Simulation summary

Within r²SCAN+D4, La8P4Se3 in C2/m is found to have a cell volume per atom of 29 Å³/atom.

Within r²SCAN+D3(BJ), Sr2CaRuO6 in Fm-3m (remark: not the ground state) is found to have a cell volume per atom of 14 Å³/atom.

Within rVV10, LiH4PCO3 in P21/c is found to have a cell volume per atom of 10 Å³/atom. In the lab, it shows a volume of 9.95 Å³/atom (85 K, diffraction).

Within GGA-PBEsol, YCo2Ge2 in I4/mmm is found to have a cell volume per atom of 15 Å³/atom.